Simulation summary

Calculations on ordered Hf$_{0.5}$Zr$_{0.5}$O$_{2}$ in P2$_{1}$ with PBE yield a calculated minimum direct energy gap of 3.832 eV.
Calculations on InB$_{2}$N$_{3}$ in P3m1 (uniaxial strain ∥ [0001]: -1.2%) with HSEsol yield a calculated minimum direct energy gap of 0.983 eV.
With PBE, we obtain for In$_{3}$AlGa$_{2}$N$_{6}$ in P31m (uniaxial strain ∥ [0001]: +3%) a calculated minimum direct energy gap of 0.443 eV.
With LDA, we obtain for Na$_{2}$HgO$_{2}$ in I4/mmm ((001) biaxial strain, ε = +2.4%) a calculated minimum direct energy gap of 1.737 eV.
Calculations on ordered AlSe$_{0.5}$S$_{0.5}$ in Pmn2$_{1}$ (uniaxial strain ∥ [100]: +1.6%) with HSE06@PBE yield a calculated minimum direct energy gap of 2.425 eV.
As measured, Ga0.6Al0.4N (alloy, wurtzite, P63mc) has a band gap of 4.22 eV (film, 295 K, optical transmission). Calculations on ordered Ga$_{0.6}$Al$_{0.4}$N in I$\bar{4}$m2 with PBE yield a calculated minimum direct energy gap of 2.298 eV.
With HSE06, we obtain for TaVO5 in P21/m (at 6 GPa) a calculated minimum direct energy gap of 3.203 eV.
With HSE06+D4, we obtain for Cu$_{3}$PS$_{2}$Se$_{2}$ in C2 ([100], [010] shear strain component = +6.75%) a calculated minimum direct energy gap of 1.430 eV.